blue gold (AuIn₂) ((001) in-plane biaxial strain of -0.5%) was studied in PBEsol, where its atomic volume equals 23.0 Å^3/atom. Experiment gives unstrained AuIn2 (Fm-3m) a volume of 22.91 Å³/atom (diffraction).
PbAg₂ZrTe₄ (space group Cmm2, no. 35) was studied in SevenNet-l3i5 (machine-learned potential), where its lowest zone-centre optic mode frequency (negative when imaginary) equals 27.53 cm⁻¹.
InAl₂P₃ (space group P3m1, no. 156) (uniaxially strained by +2% along [1-100], zero transverse strain) was studied in AM05, where its energy relative to the unstrained structure equals 3.760 meV/atom and its uniaxial stress (tension positive) equals 2.687 GPa.
Within BLYP, Pd₅CoSn₂ (space group Pmm2, no. 25) (at p = 2.5 GPa) is found to have a net magnetization of 0.21 μ_B/atom.
NbW (space group Cmmm, no. 65) was studied in PBEsol, where its E_form equals -0.05 eV atom⁻¹.
Within PBEsol, HfTaSi₂ (space group Pmmm, no. 47) is found to have an electronic density of states near the Fermi level (within about 0.2 eV) of 0.512 states/eV per atom.
SiGe (space group P3m1, no. 156) was studied in LDA, where its conduction-band effective mass equals 0.32 m₀.
Within PBE+D3(BJ), 1T-NiTe₂ (space group P-3m1, no. 164) is found to have a bulk modulus B0 of 70 GPa. In the lab, it shows a bulk modulus of 53.3 GPa (synchrotron powder XRD at room temperature).
Within PBEsol, CaMnFeP₂ (space group I-4m2, no. 119) is found to have an electronic density of states near the Fermi level (within about 0.2 eV) of 0.841 states/eV per atom and a spin polarization around the Fermi energy of -27.09 %.
TaCrN₂ (space group P4/mmm, no. 123) ((001) in-plane biaxial strain of +1.5%) was studied in optB86b-vdW, where its net magnetization equals 0.60 μ_B/atom.
Within r2SCAN, C40 WSi₂ ((10-10) in-plane biaxial strain of +2.25%) is found to have an atomic volume of 13.8 Å^3/atom. Experiment gives unstrained WSi2 (I4/mmm) a volume of 13.48 Å³/atom (diffraction).
Within PBE+D3(BJ), NbSn2S5Se (space group P3m1) is found to have an atomic volume of 21.6 Å^3/atom.
Within WC, NbAg (space group P4/mmm, no. 123) is found to have an atomic volume of 16.9 Å^3/atom.
Within PET-OMat-S (machine-learned potential), HfTa₃C₄ (space group C2/m, no. 12) ((100) in-plane biaxial strain of -2%) is found to have an energy relative to the unstrained structure of 15.68 meV/atom and a mean in-plane stress (negative in compression) of -11.34 GPa.
TaNbN₂ (space group P-3m1, no. 164) was studied in PET-OMat-S (machine-learned potential), where its E_form equals -0.95 eV atom⁻¹.
AuAg3 (space group Pmmn) (+2.4% uniaxial strain along [010]) was studied in PBE, where its electronic density of states near the Fermi level (within about 0.2 eV) equals 0.236 states/eV per atom.
Within PET-OMAD-S+D3(BJ) (machine-learned potential), SnSi₅C₆ (space group P31m, no. 157) is found to have an E_form of -0.11 eV atom⁻¹.
Na₂TaNbO₆ (space group P4/mmm, no. 123) was studied in PBE, where its computed E_gap equals 1.69 eV.
Within PBEsol, TiVMn₂B₂ (space group Fmm2, no. 42) is found to have an electronic density of states near the Fermi level (within about 0.2 eV) of 0.841 states/eV per atom, a spin polarization around the Fermi energy of 9.45 % and a largest single-site spin moment (m_max) of 0.330 Bohr magnetons.
Within PBEsol, CrTiCN (space group Cm) (+2.4% biaxial strain in the (001) plane) is found to have an atomic volume of 9.3 Å^3/atom.
Within optB88-vdW, RuIr₅ (space group C2/m, no. 12) (uniaxial [001] strain of -1.2%) is found to have an electronic density of states near the Fermi level (within about 0.2 eV) of 0.862 states/eV per atom.
A sheet of NbS2 (+1.5% uniaxial strain in its plane, at right angles to a shortest lattice vector) was studied in PBEsol, where its electronic density of states near the Fermi level (within about 0.2 eV) equals 0.849 states/eV per atom, its energy relative to the unstrained structure equals 2.014 meV/atom and its uniaxial stress (tension positive) equals 1.390 N/m.
Within PBEsol, β-CuAlO₂ ((010) in-plane biaxial strain of +1%) is found to have a maximum first-shell bond length around aluminum of 1.793 Å and a strain component in the direction normal to (010) of -1.039 %.
Within PBEsol, rock-salt InSe (space group Fm-3m, no. 225) is found to have an electronic density of states near the Fermi level (within about 0.2 eV) of 0.480 states/eV per atom and an avg. Fermi velocity vF of 8.774 10⁵ m/s.